Computed values

With r²SCAN, we obtain for Ta$_5$W [No. 12] a volume of 17.6 Å³ per atom.

With r2SCAN+U, we obtain for Li2Cr(CO3)(PO4) [P21] a volume of 10.7 Å³ per atom.

Calculations on Mg4ZnSe5 [R3m] with r²SCAN yield a density of 3.62 g/cm³, an energy above competing phases of 14 meV/atom and a cohesive energy of 3.43 eV/atom.

Calculations on Y$_3$InO$_6$ [No. 36] with HSE yield a calculated band gap of 4.04 eV. Experimentally, Y1.5In0.5O3 (alloy, Ia-3) has a band gap of 4.7 eV (film, UV-vis transmission).

Calculations on ZrCu2Cd [Fm-3m] with r²SCAN yield a product of λ and the phonons' mean square energy in r2SCAN of 60 meV² and a logarithmic mean energy of the phonons that couple in r2SCAN of 13.0 meV.

With Meep, on r2SCAN, we obtain for α″-Fe$_8$N a wire-grid extinction ratio at 248 nm of 23.0 dB and a wire-grid transmittance at 248 nm of 47 %.

Calculations on the (103) surface of Nb2Co [I4/mcm] (no spin) with r²SCAN yield a surface energy of 2.86 J/m².

Calculations on Sc$_2$InSe [No. 194] with r2SCAN, harmonic yield a lowest optical phonon at Γ (negative if imaginary) by r2SCAN of 64 cm⁻¹, a highest phonon at Γ without the LO shift by r2SCAN of 265 cm⁻¹, a lowest phonon among the waves that double the cell (negative if imaginary) by r2SCAN of 12 cm⁻¹, a most imaginary phonon (negative, or 0 if there is none) by r2SCAN of 0 cm⁻¹, a top of the phonon spectrum by r2SCAN of 265 cm⁻¹ and a mean phonon frequency by r2SCAN of 158 cm⁻¹.

Calculations on ordered Ba$_{1.5}$Sr$_{0.5}$CaWO$_6$ [No. 6] with HSE yield a calculated band gap of 4.41 eV.

With r²SCAN, we obtain for CdGaON [No. 29] an electronic permittivity by r2SCAN of 5.71.

With r²SCAN, we obtain for Ag2FeSnS4 [I-42m] a volume of 22.9 Å³ per atom. Experiment gives it a volume of 22.57 Å³/atom (diffraction).

Calculations on 1T-palladium ditelluride with r2SCAN+rVV10 yield a bulk modulus of 63 GPa. Experiment gives PdTe2 (P-3m1) a bulk modulus of 62.9 GPa (trigonal layered CdI2-type, powder, 300 K, high-pressure XRD).